CH2 (space group Pnma); DD-r2SCANH; excess of the smallest direct bandgap over the fundamental bandgap at the DD-r2SCANH level: 0.00 eV
hexagonal Pt5Ba (space group P6/mmm), neutral platinum vacancy defect (VPt), Pt-rich limit; r²SCAN; defect formation energy: 0.95 eV
rhombohedral Zn16Sc2Ge (space group R3m), (11-20) slab; r²SCAN; surface energy per unit area: 1.03 J/m²
tetragonal Cr5Si3 (space group I4/mcm), (111) slab; r²SCAN; surface energy per unit area: 1.92 J/m²
orthorhombic Fe4O5 (space group Cmcm); r²SCAN; shear modulus G: 77 GPa; tensile modulus: 205 GPa
triclinic ZnCu2SiSeS3 (space group P1); HSE; computed band gap: 2.68 eV
LuGe2 (space group Cmcm), (130) surface; r²SCAN; electron work function: 4.09 eV
In5As3S3 (space group Cm); r2SCAN+rVV10; crystal density: 4.93 g cm⁻³; formation energy with respect to competing phases: 37 meV per atom; E_coh: 3.38 eV/atom
Hf2TiC3 (space group P-3m1), interstitial C; r²SCAN; change in total cell magnetisation on addition of one carbon atom: 0.00 μB
Sr16RhV7O32 (space group P4/mmm); r2SCAN+U; largest site-resolved magnetic moment: 0.77 μB; magnetic polarization J: 0.00 T; E(lowest non-FM order) − E(FM): -35 meV per magnetic atom
hexagonal Nb3Se4 (space group P6_3/m); r²SCAN; crystal density: 6.40 g cm⁻³; formation energy with respect to competing phases: -47 meV per atom; E_coh: 5.22 eV/atom; Fermi-level density of states: 0.46 per eV per atom
CuAu-ordered GaSb0.5As0.5 (space group P-4m2), bromine atom occupying an antimony lattice site (BrSb); a hydrogen-like model (on r2SCAN+rVV10's band mass) (remark: a hydrogen-like estimate); depth of the defect donor level from the conduction band edge (HSE06 hybrid functional): 0.00 eV; deepest defect level from the nearest band edge (HSE06): 0.01 eV
rhombohedral ordered In1.5Ga0.5O3 (space group R-3), NM calculation; r²SCAN; average volume per atom: 12.2 A^3/atom
trigonal Nb2C (space group P-3m1), (0001) slab, sites: 1; RPA, on RPBE's structures; H adsorption energy (RPA): -1.26 eV
monoclinic HoO2H2Br (space group P2_1/m); HSE06+D3 (remark: 4f moments left out); net magnetization: 0.00 μ_B/atom
orthorhombic PbCaSr (space group Pnma), (100) slab, against: Si; band alignment (HSE06, as a correction to r2SCAN+rVV10) (remark: about 0.8 eV more on a face of like energy); VBO relative to Si (HSE06, positive for a VBM below that of Si): -3.17 eV; lower of the electron and hole barrier heights from silicon calculated with HSE06: -3.17 eV
monoclinic ZnLi2GeO4 (space group Pc), start: r²SCAN; G0W0 from r2SCAN; min. E_g^dir (G0W0, r2SCAN start): 6.19 eV; smallest vertical gap minus band gap by single-shot GW on r2SCAN orbitals: 0.00 eV
cubic AlFe10B3 (space group Fm-3m); r²SCAN; largest site-resolved magnetic moment: 2.58 μB; magnetic polarization J: 1.81 T; magnitude of the spin polarization at the Fermi level: 30 %; E(lowest non-FM order) − E(FM): 181 meV per magnetic atom
Y2InSe (space group Cmcm), (010) surface; r2SCAN+rVV10; surface energy per unit area: 0.79 J/m²
ZrNi4Ir (space group F-43m); r²SCAN; crystal density: 11.41 g cm⁻³; formation energy with respect to competing phases: -9 meV per atom; E_coh: 5.63 eV/atom; Fermi-level density of states: 0.69 per eV per atom
trigonal ZrGe2O6 (space group P-31m); LDA; enthalpy of formation: -2.58 eV/atom
cubic ordered W0.875Mo0.125 (space group Im-3m), isolated Si impurity; r²SCAN; dissolution energy of silicon: 0.24 eV; dissolution energy of silicon at saturation: 1.51 eV; Si impurity relaxation volume Ω_rel: -3.4 Å³
cubic AlCuMgLi (space group F-43m); GGA-PBEsol; average volume per atom: 14.5 A^3/atom
B2 RuGa (space group Pm-3m), compare: mixture; BEEF-vdW; DFT formation energy E_form (BEEF-vdW): -0.270 eV/atom; σ(ΔE_f) over the BEEF-vdW ensemble: 0.113 eV/atom; ensemble error estimate for the energy with respect to the mixture of competing phases: 35 meV per atom; fraction of the ensemble in which it is lower in energy than the mixture of competing phases: 44 %; vs observed: formation enthalpy = -70.8 kJ/mol (powder, high-temperature direct synthesis calorimetry)